DFT results

CsBa2InPa2O9 in P-3m1 by DFT-HSE06 → theoretical energy gap 5.08 eV
beta-magnesium sulphate by DFT-r2SCAN → theoretical energy gap 6.64 eV
As2SeS2 in #9 by r2SCAN+rVV10 → theoretical energy gap 1.54 eV; vs experimental value: As2SeS2 (amorphous): optical gap = 1.79 eV (298 K, glass; edge at 15% transmission, 0.178 cm thick (absorption about 8 cm-1), optical transmission)
Ag2AcBS4 in #121 by DD-RSH-CAM with spin-orbit coupling → theoretical energy gap 1.85 eV
Ca(BH4)2 in P-42m by DFT-HSE06 → theoretical energy gap 6.37 eV
strontium metasilicate in #221 by DD-r2SCANH with spin-orbit coupling → theoretical energy gap 6.29 eV
CaFeN2 in #122 by DFT-r2SCAN → theoretical energy gap 0.00 eV
TlLuZrS6 in #47 by DFT-HSE06 → theoretical energy gap 0.90 eV
K2HfO3 in #12 by DFT-r2SCAN → theoretical energy gap 4.74 eV
ThNH in #216 by r2SCANh → theoretical energy gap 3.39 eV
Tl4SiS4 in #9 by an optimally tuned hybrid with spin-orbit coupling → theoretical energy gap 2.42 eV; vs experimental value: Tl4SiS4 (phase not stated): band gap = 2.2 eV
cubic CaSiO3 perovskite in Pm-3m by r2SCAN0 → theoretical energy gap 7.55 eV
Bi2Mn2S5 in #166 by DFT-HSE06 → theoretical energy gap 1.25 eV
K2V2O5 in Cc by r2SCAN+U → theoretical energy gap 1.04 eV
trigonal caesium antimony chloride in #164 by DFT-HSE06 → theoretical energy gap 2.89 eV; vs experimental value: optical gap = 3.09 eV (powder)
CsPbBiF6 in #63 by DFT-HSE06 → theoretical energy gap 5.23 eV
RaAl2Se4 in #97 by DD-RSH-CAM with spin-orbit coupling → theoretical energy gap 4.76 eV
TlAuS2 in #14 by DFT-HSE06 → theoretical energy gap 0.94 eV
LiRhSi in #129 by DFT-r2SCAN → theoretical energy gap 0.00 eV
Mg3Cd2Te5 in C2 by r2SCANh → theoretical energy gap 2.78 eV
half-Heusler titanium nickel stannide by DFT-HSE06 → theoretical energy gap 0.61 eV
K3TlO2 in #115 by DD-r2SCANH with spin-orbit coupling → theoretical energy gap 2.26 eV
CsH3F4 in #161 by DFT-HSE06 → theoretical energy gap 9.58 eV
Pd2CuSn in Pmma by DFT-r2SCAN → theoretical energy gap 0.00 eV